Within r2SCAN+U, NaCr2ThO8 (I-4m2) is found to have a volume per atom of 14 Å^3/atom. ThUO4 (R-3m) was studied in r2SCAN+U, where its volume per atom equals 14 Å^3/atom. Within r²SCAN, SrPd(SO4)2 (R-3) is found to have a volume per atom of 12 Å^3/atom. CsBaRhO3 (C2/m) was studied in r²SCAN, where its volume per atom equals 20 Å^3/atom. Within r2SCAN+U+rVV10, CsPbMnCl6 (P1) is found to have a volume per atom of 28 Å^3/atom. Rb2Ba3Br8 (C2/m) was studied in r2SCAN+rVV10, where its volume per atom equals 46 Å^3/atom. Li3SnSiO4(BO3) (P21/m) was studied in r²SCAN, where its volume per atom equals 11 Å^3/atom. V4W4Mo3 (C2/m) was studied in r²SCAN, where its volume per atom equals 15 Å^3/atom. Within r²SCAN, Pt6Cu5Ge (Cmmm) is found to have a volume per atom of 14 Å^3/atom. Na2CeWN4 (Pmn21) was studied in r²SCAN, where its volume per atom equals 16 Å^3/atom. In experiments on Gd4GeI6 (C2/c), the volume is 35.63 Å³/atom (293 K, diffraction). Within r2SCAN+rVV10, Gd4GeI6 (C2/c) is found to have a volume per atom of 36 Å^3/atom. As measured, C12H10Cl2HgN2O4 (P-1) has a volume of 11.63 Å³/atom (298 K, diffraction). Within r2SCAN+rVV10, C12H10Cl2HgN2O4 (P-1) is found to have a volume per atom of 11 Å^3/atom. RbGaCl3 (P21/c) was studied in r2SCAN+rVV10, where its volume per atom equals 31 Å^3/atom. La9Co2In3 (P-3m1) was studied in r²SCAN, where its volume per atom equals 31 Å^3/atom. Sr8Rh3TiO16 (I-42m) was studied in r²SCAN, where its volume per atom equals 14 Å^3/atom. Within r²SCAN, CaMg5 (Cmmm) is found to have a volume per atom of 25 Å^3/atom.